First-principles data

## V5B2As [I4/mcm]
PBEsol results
modulus of rigidity (G): 181.7 GPa
Young's modulus E: 436 GPa

## Ni10Co7Fe6Si7O40 [Cm]
HSE06 results
calculated minimum direct band gap: 2.28 eV

## NiCoSnS4 [P4122], spin-paired calculation
r²SCAN+rVV10 results
calculated density: 5.10 g/cc
cohesive energy Ec: 4.04 eV atom⁻¹
DOS at EF: 0.624 per eV per atom

## U2IrZn3 [Cmcm]
r²SCAN results
remark: the magnetic order is undecided
maximum local moment m_max: 2.42 Bohr magnetons
net magnetization: 0.15 T
absolute DOS spin polarization at EF: 20 %
ferromagnetic stabilization energy relative to the lowest competing magnetic order: -38 meV per magnetic atom

## CoGaSn2Sb3 [Cm]
r²SCAN+rVV10 results
enthalpy of formation: -0.01 eV atom⁻¹

## FeRe2N3 [P4/mmm]
r²SCAN results
bulk modulus: 324 GPa

## FeScTaO5 [P21]
r²SCAN+U results
V/N: 12.9 Å³/atom

## TiMo2In [F-43m]
r²SCAN results
V/N: 16.8 Å³/atom

## LiBe4H5(BH4)4 [P-4]
r²SCAN results
calculated minimum direct band gap: 5.80 eV

## ReRuIr2 [Cmcm]
the RPA on the volume (on r²SCAN's orbitals) results
RPA atomic volume: 14.10 Å³/atom

## ZnMnO2 [I-42m]
r²SCAN+U results
V/N: 12.5 Å³/atom

## LiLa4AlTiO10 [Cmc21]
HSE06 results
calculated band gap Eg: 4.88 eV

## AuCr2SbO4 [P3]
r²SCAN+U+rVV10 results
V/N: 13.4 Å³/atom

## YCo3Si [P4/nmm]
r²SCAN results
maximum local moment m_max: 2.21 Bohr magnetons
net magnetization: 0.87 T
absolute DOS spin polarization at EF: 24 %
ferromagnetic stabilization energy relative to the lowest competing magnetic order: 8 meV per magnetic atom

## NbNF2 [P21/c]
r²SCAN+rVV10 results
magnetic moment per atom: 0.00 μB/atom

## Mn2Ni2SiAs [P-6]
r²SCAN results
modulus of rigidity (G): 70 GPa
Young's modulus E: 179 GPa

## K8CaSc6GeS16 [P2/m], (110) facet
r²SCAN results
surface energy γ: 0.45 J m-2

## NiScGa2S5 [P3m1], double counting: following, bands: pbesol, kelvin: 600
PBEsol+DMFT at 600 K, paramagnetic results
DMFT spectral gap in the paramagnetic state: 0.0 eV
m*/m_DFT from DMFT: 2.95
DMFT-calculated electronic heat capacity coefficient per f.u.: 17.5 mJ/(mol K²)
DMFT long-time local moment along one axis in the paramagnetic state, maximum over sites: 0.52 Bohr magnetons
maximum instantaneous local moment along a single axis (DMFT): 1.03 Bohr magnetons

## FeO [P21/c]
r²SCAN+U results
maximum local moment m_max: 3.30 Bohr magnetons
net magnetization: 0.00 T
ferromagnetic stabilization energy relative to the lowest competing magnetic order: -81.6 meV per magnetic atom
measured: FeO (Fm-3m): ordered moment = 4.03 μB (for Fe, for the composition Fe₀.₉₉O, at 8 K, by neutron diffraction, on a powder)

## Cs4Li2Cu5GaF24 [P2/m]
r²SCAN+U results
modulus of rigidity (G): 29 GPa
Young's modulus E: 74 GPa

## BiTa7O19 [P-6c2]
r²SCANh results
magnetic moment per atom: 0.00 μB/atom

## FeVO4 [I-4]
r²SCAN+U results
enthalpy of formation: -2.01 eV atom⁻¹
measured: FeVO4 (P-1): formation enthalpy = -277.72 kcal/mol (298 K)

## Fe3ReO8 [C2], (111) facet
r²SCAN results
remark: may be polar
surface energy γ: 0.46 J m-2

## AcFe2Ge2 [C2/m]
r²SCAN results
calculated density: 8.17 g/cc
formation energy ΔEcp relative to the most competing phases: 67 meV/atom
cohesive energy Ec: 4.50 eV atom⁻¹
DOS at EF: 0.46 per eV per atom